Within GGA-PBE, PbHgSe<sub>2</sub> (R-3m) is found to have a near-Fermi-level density of states (DOS, window half-width ≈ 0.2 eV) of 0.208 states/eV per atom and a mean Fermi velocity ⟨v<sub>F</sub>⟩ of 5.206 10⁵ m/s.
Within PET-OMat-S (machine-learned potential), Co<sub>5</sub>Pt<sub>2</sub>Cu (P3m1) (+1.5% equibiaxial strain in (0001)) is found to have a strain energy of 6.751 meV per atom and an average in-plane normal stress (+ tensile, − compressive) of 5.513 GPa.
SnGe2 (P6/mmm) was studied in GGA-PBEsol, where its cell volume per atom equals 21 A^3/atom.
KBiZr2O6 (P4/mmm) was studied in GGA-PBEsol, where its computed energy band gap equals 2.1 eV.
InGaSe<sub>2</sub> (P4/mmm) was studied in GGA-PBEsol, where its elastic tensor component C<sub>13</sub> equals 40.35 GPa, its elastic tensor component C<sub>33</sub> equals 112.9 GPa, its elastic tensor component C<sub>44</sub> equals 16.43 GPa, its Hill-averaged Poisson ratio equals 0.346, its longitudinal acoustic velocity (polycrystalline average) equals 3.811 km s⁻¹ and its v<sub>t</sub> (polycrystal) equals 1.847 km s⁻¹.
Experiment gives AgCl (Fm-3m) a band gap of 3.25 eV (0 K, indirect). Within GW (G0W0@LDA), AgCl (P63mc) is found to have a computed energy band gap of 2.9 eV.
Within GGA-PBEsol, Al6PAs5 (Pm) is found to have an ε<sub>s</sub> of 11.
Within GGA-PBEsol, ScAuGe (P6<sub>3</sub>mc) (+1% equibiaxial strain in (11-20)) is found to have a strain energy of 1.726 meV per atom and an average in-plane normal stress (+ tensile, − compressive) of 1.532 GPa.
LiAuSb (P4/nmm) was studied in MACE-MPA-0 (machine-learned potential), where its cell volume per atom equals 23 A^3/atom.
Within PET-MAD-S 1.6+D3(BJ) (machine-learned potential), BiIr2NbS8 (No. 31) (-1% biaxial strain parallel to (001)) is found to have a strain energy of 2.016 meV per atom and an average in-plane normal stress (+ tensile, − compressive) of -1.604 GPa.
ZrNiSi<sub>2</sub> (Pmn2<sub>1</sub>) (-1.5% equibiaxial strain in (100)) was studied in GGA-PBEsol, where its computed energy band gap equals 0.0 eV.
Within GGA-PBEsol, W<sub>2</sub>RuPt (Pmm2) is found to have a near-Fermi-level density of states (DOS, window half-width ≈ 0.2 eV) of 0.764 states/eV per atom and a mean Fermi velocity ⟨v<sub>F</sub>⟩ of 4.259 10⁵ m/s.
GeSi<sub>3</sub>C<sub>6</sub> (Cm) was studied in PET-MAD-S 1.6 (machine-learned potential), where its ΔE<sub>f</sub> equals 0.5 eV atom⁻¹.
Co<sub>5</sub>Cu (P-62m) (uniaxial strain ε = +3.6% along [1-100]) was studied in MEAM (force field), where its cell volume per atom equals 11 A^3/atom.
In experiments on unstrained GaP (F-43m), the volume is 20.24 Å³/atom (diffraction). hexagonal gallium phosphide (uniaxial strain ε = +2.4% along [11-20]) was studied in GFN1-xTB (tight binding), where its cell volume per atom equals 23 A^3/atom.
Within r²SCAN, AuAg<sub>12</sub>In<sub>3</sub> (Pmmm) is found to have a maximum first-shell bond length around silver of 2.995 Å.
MgSn<sub>3</sub>O<sub>4</sub> (P4mm) was studied in DFT-LDA, where its hole effective mass (harmonic mean over directions) equals 1.166 m_e.
Within r²SCAN, RbLi2MnO3 (Pmmn) is found to have a largest local spin magnetic moment μ<sub>spin</sub> of 3.540 μ_B.
CdNi<sub>3</sub>O<sub>4</sub> (Pm-3m) was studied in PW91, where its near-Fermi-level density of states (DOS, window half-width ≈ 0.2 eV) equals 0.380 states/eV per atom, its spin polarization near the Fermi level equals -26.28 % and its largest local spin magnetic moment μ<sub>spin</sub> equals 1.559 μ_B.
TiZr<sub>3</sub>O<sub>8</sub> (Pmmm) was studied in PBE0, where its computed energy band gap equals 4.0 eV.
Within r²SCAN, cubic perovskite strontium zirconate is found to have a computed smallest valence-to-conduction band gap at the same k-point of 4.178 eV.
Within PET-OMAD-S (machine-learned potential), SnCO4 (I-4) is found to have a cell volume per atom of 12 A^3/atom.
Within GGA-PBEsol, Cs<sub>2</sub>CuScCl<sub>6</sub> (P-3m1) is found to have a ΔE<sub>f</sub> of -1.9 eV atom⁻¹.
Within PET-MAD-S 1.6 (machine-learned potential), Ge<sub>3</sub>SiO<sub>8</sub> (C2) is found to have a cell volume per atom of 15 A^3/atom.